First-principles data

TaMoN (P4/nmm) / PET-MAD-S 1.6 (machine-learned potential) / V/N: 12.4 Å³/atom; vs lab value: volume 12.34 Å³/atom (diffraction)
Ge4RuP4 (No. 1), -1.5% equibiaxial strain in (001) / r2SCAN meta-GGA / V/N: 17.8 Å³/atom
ordered Sn0.1Ge0.3Si0.6 (No. 119) / PBE0 / V/N: 22.1 Å³/atom
Pt3TeS2Se3 (No. 8), uniaxially strained by -1% along [010] / r2SCAN+rVV10 / V/N: 21.3 Å³/atom
GeSi5 (P3m1), at 1.5 GPa / HSE06 hybrid DFT / V/N: 20.1 Å³/atom
pyrite-type SiN2 / r2SCAN meta-GGA / V/N: 7.3 Å³/atom
ordered Mo1.5W1.5Pt (No. 155) / HSE06 hybrid DFT / V/N: 15.4 Å³/atom
MgHg3SSe2Te (No. 8), +1.2% equibiaxial strain in (100) / HSE06 hybrid DFT / V/N: 29.6 Å³/atom